With DFT (r2SCAN), we obtain for BaCrHO2 (Ama2, no. 40) a ρ_calc of 5.71 g/cm^3 and a cohesive energy per atom of 4.79 eV atom⁻¹.
With DFT (r2SCAN), we obtain for HfVAl (Cm, no. 8) a density of states at the Fermi level of 0.69 per eV per atom.
Calculations on KAuCl2 (I4/mcm) with DFT (r2SCAN) yield a formation enthalpy of -1.28 eV atom⁻¹.
With r²SCAN+rVV10, we obtain for AgHgSbSe2S (Cmc2_1, no. 36) a calculated smallest valence-to-conduction band separation at the same k-point of 0.60 eV.
With r²SCAN+rVV10, we obtain for BiCuI4 (Imma, no. 74) (remark: the crystal is unstable) a ΔE for release of solid I of 0.04 eV per I atom.
Calculations on Rb2PdSe2S4 (P4_2/m, no. 84) with DFT-PBEsol yield a ρ_calc of 3.92 g/cm^3.
Calculations on V3Ga2B4 (P-3m1, no. 164) with DFT-PBE yield a volume per atom of 10.6 Å³ per atom.
Calculations on Nb4O5 (P42/nmc) with DFT (r2SCAN) yield a formation enthalpy of -2.41 eV atom⁻¹.
With DFT (r2SCAN), we obtain for Rb2OsTaO6 (Fm-3m, no. 225) a max. atomic moment of 1.17 Bohr magnetons, a volume magnetization μ0M of 0.00 T and a FM stabilisation energy against the most favourable competing order of -194 meV per magnetic atom.
Calculations on YFe7Al5 (Imm2, no. 44) with DFT (r2SCAN) yield a volume per atom of 14.1 Å³ per atom.
Calculations on La3ScO6 (R3, no. 146) with hybrid DFT (HSE06) yield a calculated smallest valence-to-conduction band separation at the same k-point of 5.78 eV.
Calculations on a (100) slab of Pd3B (Pnma, no. 62) with DFT (r2SCAN) yield a specific surface energy of 1.89 J/m2.
With r²SCAN+rVV10, we obtain for Ba2SbBSe5 (C2) a calculated bandgap of 1.68 eV.
When Fe3(PO4)2 (P21/c) is measured, the volume is 11.52 Å³/atom (60 K, diffraction). Calculations on sarcopside Fe3(PO4)2 (P21/c) with r²SCAN+U yield a volume per atom of 11.7 Å³ per atom.
With DFT (r2SCAN), we obtain for Mn2FeIrAs2 (P-4m2, no. 115) a max. atomic moment of 3.92 Bohr magnetons, a volume magnetization μ0M of 0.62 T, an absolute DOS spin polarization at EF of 48 % and a FM stabilisation energy against the most favourable competing order of -126.5 meV per magnetic atom.
In the lab, CdAs (orthorhombic, Pbca) shows a density of 6.63 g/cm³. With DFT (r2SCAN), we obtain for CdAs (P4_2/mnm, no. 136) a ρ_calc of 5.81 g/cm^3, a formation energy with respect to competing phases of 13 meV atom⁻¹ and a cohesive energy per atom of 2.13 eV atom⁻¹.
Experimentally, KClO4 (Pnma) has a formation enthalpy of -103.7 kcal/mol, or -0.7495 eV/atom (298.15 K). With DFT (r2SCAN), we obtain for KClO4 (Cmcm) a formation enthalpy of -0.72 eV atom⁻¹.
Calculations on CsAg2ZrF8 (P-1, no. 2) with DFT (r2SCAN) yield a ρ_calc of 4.84 g/cm^3, a formation energy with respect to competing phases of 38 meV atom⁻¹, a cohesive energy per atom of 4.33 eV atom⁻¹ and a density of states at the Fermi level of 0.08 per eV per atom.
With DFT (r2SCAN), we obtain for Sr2MnTeO6 (P2_1/c, no. 14) a total magnetic moment per atom of 0.00 Bohr magnetons per atom.
Calculations on NiCoPS3 (Pmn2_1, no. 31) (double counting: following, kelvin: 600) with PBEsol+DMFT at 600 K yield a relative spectral weight of the magnetic ions at the poorer edge of that gap of 0.0 %.
Calculations on Rb2NiCl6 (Fm-3m) with DFT-PBE yield a ρ_calc of 2.88 g/cm^3, a formation energy with respect to competing phases of -42 meV atom⁻¹ and a cohesive energy per atom of 2.86 eV atom⁻¹.
Calculations on NbSBr (F-43m) (no spin) with r²SCAN+rVV10 yield a volume per atom of 22.1 Å³ per atom.
Calculations on NdPdAg4As2 (P21/m) (no spin) with DFT (r2SCAN) yield a formation enthalpy of -0.49 eV atom⁻¹.
Calculations on C5H8N2Cl2 (Cmcm, no. 63) with r²SCAN+D4 yield a ρ_calc of 1.49 g/cm^3 and a formation energy with respect to competing phases of 322 meV atom⁻¹.